We ran DFT-PBEsol on Hf<sub>5</sub>Zr<sub>2</sub>N<sub>2</sub> (hafnium zirconium nitride) in C2/m and found that its formation energy is -0.84 eV per atom. When Al<sub>3</sub>Cr<sub>4</sub>Mg<sub>4</sub>PtS<sub>16</sub> in P2/m is calculated with DFT-HSE06, the formation energy is -1.19 eV per atom. We ran r2SCAN+rVV10 on SrLaPd in Cmcm and found that its formation energy is -0.50 eV per atom. When LiRu<sub>15</sub>B<sub>24</sub> (lithium ruthenium boride) in P3m1 is calculated with DFT-r2SCAN, the formation energy is -0.29 eV per atom. We ran DFT-r2SCAN on Zr3Ru4In in Im-3m and found that its formation energy is -0.63 eV per atom. When Sr<sub>2</sub>BeP<sub>2</sub> (strontium beryllium phosphide) in Cmc2<sub>1</sub> is calculated with DFT-HSE06, the formation energy is -1.00 eV per atom. When LaMgAl4 in P6/mmm is calculated with DFT-r2SCAN, the formation energy is -0.33 eV per atom. We ran r2SCAN+rVV10 on InSb2Se3 in C2/m and found that its formation energy is -0.26 eV per atom. When orthorhombic CaMnO<sub>3</sub> is calculated with r2SCAN+U+rVV10, the formation energy is -2.56 eV per atom. Measurements on it find a formation enthalpy of -1238 kJ/mol (powder). We ran DFT-r2SCAN on the Y-Cu compound Y<sub>2</sub>Cu<sub>7</sub> in R-3m and found that its formation energy is -0.19 eV per atom. We ran r2SCAN+rVV10 on MgRu<sub>2</sub>Sb (magnesium ruthenium antimonide) in Fm-3m and found that its formation energy is -0.24 eV per atom. When Ba<sub>2</sub>GeSe<sub>4</sub> in Ama2 is calculated with r2SCAN+rVV10, the formation energy is -1.57 eV per atom. We ran DFT-r2SCAN on the Ba-Hg compound Ba<sub>7</sub>Hg<sub>31</sub> in P-6m2 and found that its formation energy is -0.40 eV per atom. We ran DFT-r2SCAN on Hf<sub>2</sub>Ti<sub>3</sub>Si<sub>4</sub> (hafnium titanium silicide) in P2<sub>1</sub>/c and found that its formation energy is -0.91 eV per atom. We ran r2SCAN+rVV10 on Ba<sub>3</sub>Bi<sub>4</sub>O<sub>12</sub> (barium bismuth oxide) in Im-3m and found that its formation energy is -1.81 eV per atom. We ran r2SCAN+rVV10 on the Mn-Fe-Sn compound Mn<sub>2</sub>FeSn<sub>3</sub> in Cmmm and found that its formation energy is -0.05 eV per atom. When Ge4TeSe3 in Pmn21 is calculated with r2SCAN+rVV10, the formation energy is -0.13 eV per atom. We ran DFT-r2SCAN on Bi<sub>8</sub>O<sub>28</sub>Si<sub>7</sub>V in P1 and found that its formation energy is -2.22 eV per atom. When the Mn-Co-Ru compound Mn<sub>2</sub>CoRu in F-43m is calculated with DFT-r2SCAN, the formation energy is -0.04 eV per atom. We ran DFT-HSE06 on Ga<sub>5</sub>O<sub>12</sub>Yb<sub>3</sub> garnet and found that its formation energy is -2.54 eV per atom. We ran DFT-r2SCAN on LuTi2Ga4 in I4/mmm and found that its formation energy is -0.58 eV per atom. We ran r2SCAN+rVV10 on the Sr-Sn-Bi compound Sr<sub>3</sub>Sn<sub>4</sub>Bi in I4/mcm and found that its formation energy is -0.73 eV per atom. We ran DFT-r2SCAN on RuCuZn2 in P4/mmm and found that its formation energy is -0.14 eV per atom. When As<sub>16</sub>Be<sub>15</sub>CdP<sub>16</sub>Si<sub>16</sub> in P1 is calculated with r2SCANh, the formation energy is -0.37 eV per atom.